* η2-AlCu (C2/m): LDA volume 13 Å³ per atom [experiment: volume = 14.03 Å³/atom (diffraction)]